Simulation summary

With GGA-PBE, we obtain for La2ScAl3O9 (space group Cmmm) a theoretical band gap of 2.18 eV. With AM05, we obtain for InSn (space group P63/mmc) (remark: doubtful) a mean Fermi velocity of 10.66 10⁵ m/s and an energy relative to the C222 structure of 65.34 meV/atom. Calculations on a two-dimensional (2D) nanosheet of ordered Mg0.5Zn0.5Cl2 with PBE+D3 yield a theoretical band gap of 4.96 eV. Calculations on Sr2TiRuO6 (space group I4/m) with GGA-PBE yield a formation energy of -2.48 eV per atom. With GGA-PBEsol, we obtain for gamma′-Ni3Al (space group Pm-3m) a density of 7.732 g/cm³, a mean distance to the nearest neighbour of 2.489 Å, a lattice constant a of 3.520 Å and a mean distance from the Al site to its 12 nearest neighbours of 2.489 Å. When Ni3Al (Pm-3m) is measured, the density is 7.5 g/cm³ and a = 3.57 Å (L1_2 (γ'), 298 K, stoichiometric). Calculations on C54 TiSi2 (space group Fddd) with PET-MAD-S 1.6 (machine-learned potential) yield a volume of 13.9 Å³ per atom. Experimentally, TiSi2 (Fddd) has a volume of 14.14 Å³/atom (diffraction). Calculations on Co9S8 (space group Fm-3m) (+2% biaxial strain in the (001) plane, other dimensions held) with r2SCAN meta-GGA yield a density of states within about 0.4 eV of the Fermi level of 0.460 states/eV per atom, an energy relative to the unstrained cell of 10.17 meV/atom and a mean in-plane stress, positive in tension of 5.958 GPa. With GGA-PBE, we obtain for ZrSi5C3Ge3 (space group Pm) (at 8 GPa) a density of states within about 0.4 eV of the Fermi level of 0.283 states/eV per atom. Calculations on Ba2YTaO6 (space group P4/mmm) (-1% uniaxial strain along [110]) with GGA-PBEsol yield an electron effective mass of 0.61 electron masses. With GGA-PBE, we obtain for β-BiAsO4 ((001) biaxial strain, ε = +1%) a lattice constant a of 5.211 Å, a lattice constant c of 11.74 Å, a density of 7.248 g/cm³, a mean distance to the nearest neighbour of 1.859 Å, a shortest distance from Bi to its first shell of neighbours of 2.462 Å and a longest distance from Bi to its first shell of neighbours of 2.530 Å. In experiments on unstrained BiAsO4 (tetragonal, I41/a), a = 5.08, c = 11.7 Å. In experiments on unstrained BiAsO4 (tetrarooseveltite, scheelite type, I41/a), the density is 7.64 g/cm³ (from X-ray cell). With GGA-PBEsol, we obtain for TiV3O8 (space group P2/m) a formation energy of -2.62 eV per atom. With PBE+D3(BJ), we obtain for BiSbTe4 (space group Pmn2_1) a formation energy of -0.05 eV per atom. With GGA-PBEsol, we obtain for Ni2Cu (space group I4/mmm) ((001) biaxial strain, ε = -1%) a magnetic moment of 0.31 μB per atom. Calculations on NiCu3 (space group Pm-3m) (cell parameters taken from PtCu3) with EAM (force field) yield a lowest optical phonon at the zone centre (negative if imaginary) of 169.1 cm⁻¹. With GGA-PBE, we obtain for ordered Ba0.5Ca0.5Cd2Sb2 (space group P2/m) (under uniaxial strain of +4.5% in the [010] direction, other dimensions fixed) a mean distance to the nearest neighbour of 3.035 Å, a shortest distance from Ca to its first shell of neighbours of 3.383 Å and a longest distance from Ca to its first shell of neighbours of 3.428 Å. With GGA-PBEsol, we obtain for ordered Co2Sb0.75As0.25 (space group P4mm) (in the ferromagnetic phase) (remark: doubtful) a spin polarisation near the Fermi level of -49.60 % and a largest spin moment on one atom of 1.366 μB. With DFT-LDA, we obtain for Ga6AsSb5 (space group Cm) ([001]–[010] shear strain: +0.75%) an energy relative to the unstrained cell of 0.106 meV/atom and a shear stress of 0.175 GPa. With r²SCAN0, we obtain for BiNiO3 (space group R3c) (in the ferromagnetic phase) (remark: doubtful) a largest spin moment on one atom of 1.397 μB. As measured, BiNiO3 (P-1) has an ordered moment of 1.76 μB (for Ni, 5 K, neutron powder diffraction). Calculations on AuHgPbSb2 (space group Cm) with PBEsol+D3 (remark: doubtful: it includes the strain energy of another functional's geometry) yield a formation energy of 0.03 eV per atom. With optB86b-vdW, we obtain for VNbS4 (space group P-6m2) ((0001) biaxial strain, ε = -2.4%) a magnetic moment of 0.16 μB per atom. Calculations on CrFeCoCu (space group F-43m) with PET-OMat-S (machine-learned potential) yield a formation energy of 0.28 eV per atom. Calculations on gamma-Ge3N4 with MS2 yield a volume of 10.0 Å³ per atom. Calculations on a sheet of SnPtS3Se (+1.5% uniaxial strain along a shortest lattice vector) with GGA-PBEsol (remark: doubtful) yield an electron affinity of 5.05 eV. Calculations on ordered Sn0.2Si0.8 (space group R3m) ((0001) biaxial strain, ε = -2.4%) with GFN1-xTB (tight binding) yield a volume of 23.0 Å³ per atom.